{"compound": "K2ZnSnSe4", "space_group": "I-42m, No. 121", "method": "r2SCAN", "r2SCAN high-frequency relative permittivity": 5.27}
{"compound": "LiCaSb", "space_group": "Pnma, No. 62", "method": "r2SCAN", "r2SCAN high-frequency relative permittivity": 9.02}
{"compound": "Pb2ZrTiO6", "space_group": "I4mm, No. 107", "method": "r2SCAN", "r2SCAN high-frequency relative permittivity": 5.90, "observed": "PbZr0.5Ti0.5O3 (perovskite, P4mm): electronic permittivity 5.64 (film, spectroscopic ellipsometry)"}
{"compound": "Au2S", "space_group": "Pbcm, No. 57", "method": "r2SCAN", "r2SCAN high-frequency relative permittivity": 7.94}
{"compound": "RbBF4", "space_group": "I41/amd, No. 141", "method": "r2SCAN", "r2SCAN high-frequency relative permittivity": 1.86}
{"compound": "Na2SbAsSe4", "space_group": "P1, No. 1", "method": "r2SCAN", "r2SCAN high-frequency relative permittivity": 7.68}
{"compound": "CsInO2", "space_group": "I-42d, No. 122", "method": "r2SCAN", "r2SCAN high-frequency relative permittivity": 3.57}
{"compound": "Ca3Bi2", "space_group": "P-3m1, No. 164", "method": "r2SCAN", "r2SCAN high-frequency relative permittivity": 8.83}
{"compound": "BaSnTe2", "space_group": "R-3m, No. 166", "method": "r2SCAN", "r2SCAN high-frequency relative permittivity": 10.08}
{"compound": "SrMg2N2", "space_group": "P63/mmc, No. 194", "method": "r2SCAN", "r2SCAN high-frequency relative permittivity": 5.38}
{"compound": "BaSrNH", "space_group": "P3m1, No. 156", "method": "r2SCAN", "r2SCAN high-frequency relative permittivity": 5.97}
{"compound": "Li3(OH)2I", "space_group": "Pmmn, No. 59", "method": "r2SCAN", "r2SCAN high-frequency relative permittivity": 2.69}